Calculated properties

r²SCAN run on scandium iridium phosphide ScIr5P (P4/mmm, No. 123) finished: net magnetic moment μ = 0.00 μ_B/atom
r²SCAN run on sulvanite-type Cu3TaSe4 finished: net magnetic moment μ = 0.00 μ_B/atom
HSE06 run on VO2F (Cc, No. 9) finished: calculated Eg = 2.97 eV
HSE06 run on rubidium sodium lead oxide RbNaPb2O3 (R32, No. 155) finished: calculated minimum direct band gap = 3.09 eV, density = 6.11 g cm⁻³, energy relative to competing phases = 6 meV/atom
HSE06 run on lead hafnium oxide PbHfO3 (R3c, No. 161) finished: calculated Eg = 4.18 eV; vs experiment: PbHfO3 (perovskite, Pbam): band gap = 3.4 eV (optical measurement)
phonons alone in PBEsol, at 300 K run on Re-Pt compound Re3Pt (P63/mmc, No. 194) finished: 300 K mean free path of conduction electrons = 22.9 nm
HSE06 run on stannite Cu2HgGeS4 finished: E_form = -0.41 eV/atom
r²SCAN run on scandium beryllium phosphide Sc2Be2P3 (R-3m, No. 166) finished: density = 3.08 g cm⁻³, energy relative to competing phases = 0 meV/atom, cohesive energy per atom = 4.79 eV/atom, DOS(EF) = 0.18 per eV per atom
r²SCAN run on cesium copper titanium selenide Cs2Cu2TiSe4 (P42/mcm, No. 132) finished: density = 5.05 g cm⁻³, energy relative to competing phases = -54 meV/atom, cohesive energy per atom = 3.80 eV/atom
r²SCAN run on Mg2Ir5B2As (P4/mbm, No. 127) finished: calculated Eg = 0.00 eV
r²SCAN run on Th-Pt-Be compound ThPtBe (P-6m2, No. 187) finished: density = 12.27 g cm⁻³, energy relative to competing phases = 111 meV/atom, cohesive energy per atom = 5.95 eV/atom, DOS(EF) = 0.88 per eV per atom
r²SCAN run on protactinium iridium beryllium silicide PaIr2BeSi (I4mm, No. 107) finished: atomic volume = 15.6 Å³/atom
PBEsol run on Ra-Sr-Bi compound Ra3SrBi2 (Immm, No. 71) finished: calculated Eg = 0.00 eV
HSE06 run on Li2Cd3SiAs4 (I-42m, No. 121) finished: calculated Eg = 1.09 eV
r²SCAN+U+rVV10 run on cesium mercury manganese chloride Cs2HgMnCl6 (Fm-3m, No. 225) finished: electron DOS mass = 0.31 m0, smallest vertical gap to the next band up among states near the conduction band edge = 1.40 eV, lightest principal electron mass = 0.32 m0, heaviest principal electron mass = 0.32 m0, energy of the next band above the CBM at the same k-point, relative to the CBM = 1.58 eV, DOS effective mass md* for holes = 1.37 m0
r²SCAN+D4 run on LuSI (Pmmn, No. 59) finished: minimum energy spacing between the highest and second-highest valence bands near the band edge = 0.16 eV, hole effective mass in the lightest direction = 0.28 m0, highest hole effective mass in any crystal direction = 1.53 m0, energy separation between the highest and second-highest valence bands at the VBM k-point = 0.23 eV, in-plane electron effective mass anisotropy ratio (max/min) = 3.3, electron mass mn* along the lightest direction parallel to the layers = 0.34 m0
PBEsol run on Th-Rh compound ThRh3 (Pm-3m, No. 221) finished: intrinsic resistivity at 300 K = 11.5 μΩ-cm; vs experiment: resistivity = 33.1 μΩ cm (AuCu3 type, polycrystal, 300 K, residual resistivity subtracted; about 2% off stoichiometry, Rh-poor)
r²SCAN+rVV10 run on Sr2GeS4 (P21/m, No. 11) finished: atomic volume = 24.8 Å³/atom
r²SCAN+rVV10 run on indium iodide InI (Fm-3m, No. 225) finished: E_form = -0.46 eV/atom; vs experiment: InI (Cmcm): formation enthalpy = -116.3 kJ/mol (298 K)
r²SCAN run on sodium strontium mercury arsenide Na2SrHgAs2 (Pmc21, No. 26) finished: E_form = -0.76 eV/atom
r²SCAN+U run on rubidium lithium iron fluoride RbLi2FeF6 (R-3, No. 148) finished: net magnetic moment μ = 0.00 μ_B/atom
r²SCAN run on NaAlF4 (Cmcm) finished: electronic contribution to the dielectric constant = 1.83, lowest zone-center optical phonon frequency = 21 cm-1, frequency of the highest optical mode at the Γ point (LO–TO splitting included) = 752 cm-1, mean infrared-active phonon frequency = 40 cm-1
GW (G0W0@r²SCAN) run on Si2ON2 (Cmc21) finished: calculated Eg = 7.63 eV
r²SCAN run on strontium lanthanum titanium oxide SrLa4Ti4O15 (P3c1, No. 158) finished: atomic volume = 12.4 Å³/atom